First-principles data

| Formula | Space group | experiment | Method | Cell volume per atom [A^3/atom] |
|---|---|---|---|---|
| thallium calcium oxide Tl2Ca2O5 | Cmcm | - | r2SCAN meta-GGA | 14.0 |
| tantalum vanadium hydride Ta4V8H5 | P-6m2 | - | r2SCAN meta-GGA | 11.4 |
| aluminum vanadium fluoride AlV2F9 | P-3m1 | - | r2SCAN+U | 13.5 |
| SiP2 | Cmm2 | SiP2 (Pa-3): volume 15.36 Å³/atom (diffraction) | r2SCAN+rVV10 | 18.1 |